Cs2BiH (space group Cmcm, no. 63) | DFT (r2SCAN) | ρ_calc: 4.73 g cm⁻³ | energy above the lowest-energy combination of other phases: -4 meV per atom
ordered SnSe0.5S0.5 (space group Pmn2_1, no. 31) | derived from a calculation of effective masses (r2SCAN on HSE06+D3's structure, without spin-orbit coupling) | ⟨m_h*⟩ parallel to the layers (r²SCAN): 0.15 m₀
Zn2AlSbSe2 (space group Imm2) | hybrid DFT (HSE06) | formation energy from the elements: -0.66 eV atom⁻¹
Ba2ZnTeO6 (space group Fm-3m, no. 225) | DFT (r2SCAN) | K_0: 133 GPa [experiment: Ba2ZnTeO6 (12-layer polytype, R-3m): bulk modulus = 108 GPa (powder, synchrotron X-ray diffraction in a diamond anvil cell with neon)]
ordered Ba0.5Sr0.5Al4 (space group P4/mmm, no. 123) | DFT (r2SCAN) | energy width of the hyperbolic regime: 0.15 eV | C*: 4 | CIELAB L*: 82 | CIELAB a*: 1 | CIELAB yellow-blue coordinate b*: -4 | plasma energy (minimum over polarisation directions): 2.18 eV
Rb2SrCd2O4 (space group C2/m, no. 12) | Boltzmann equation in r2SCAN | proportion of the phonon thermal conductivity due to interband tunnelling at 300 K in r2SCAN: 7 % | average lattice thermal conductivity at 300 K from the Boltzmann transport equation with r2SCAN: 2.66 W/m-K | highest-to-lowest directional ratio of lattice thermal conductivity κ_l at 300 K obtained by solving the BTE with r2SCAN force constants: 1.60 | r2SCAN BTE phonon thermal conductivity κ_ph in the direction of poorest heat conduction at 300 K: 1.93 W/m-K | r2SCAN average phonon linewidth-to-frequency ratio at 300 K: 3.1 %
Li6PbSi (space group R-3m, no. 166) | DFT (r2SCAN) | formation energy from the elements: -0.29 eV atom⁻¹
K4TaSe4F (space group P-43m, no. 215), gap: G0W0, wavelength: 589, thickness: 500 | r2SCAN with independent particles and G0W0's gap, where absorption reaches 1 per μm (remark: by direct transitions alone, 0.13 eV above the indirect gap) | photon energy at which the absorption coefficient reaches 1 μm⁻¹: 4.58 eV
NaVO3 (space group Cc, no. 9) | DFT (r2SCAN) | magnetic moment: 0.00 Bohr magnetons per atom
ThFe2Si2 (space group I4/mmm, no. 139) | DFT (r2SCAN) | calculated band gap: 0.00 eV
BaCu2Se2 (space group I4/mmm, no. 139) | DFT (r2SCAN) | mean atomic volume: 21.5 Å^3/atom [experiment: volume = 21.52 Å³/atom (diffraction)]
Dy2CCl2 (space group P-3m1, no. 164), temperature: 300 | r2SCAN+rVV10 | highest directional κ_L at 300 K (r2SCAN+vdW): 11.3 W/m-K | κ_L (avg., isotopically pure, 300 K, r2SCAN-BTE): 8.21 W/m-K | four-phonon scattering rate of heat-carrying phonons normalized to their total rate at 300 K (Boltzmann equation, r2SCAN functional): 5 % | r2SCAN BTE mean free path Λ_50 at 50% thermal conductivity accumulation at 300 K: 49.8 nm
TlAuCl4 (space group C2/c, no. 15) | r2SCAN, averaged at 300 K | average hole effective mass: 2.14 m₀
Na2ThTi3O9 (space group P-3c1, no. 165) | DFT (r2SCAN) | calculated min. direct gap: 2.74 eV
NaTiO(AsO4) (space group Cc, no. 9) | DFT (r2SCAN) | static dielectric constant: 16.7
ScSiTe3 (space group R-3) | hybrid DFT (HSE06) | calculated min. direct gap: 1.76 eV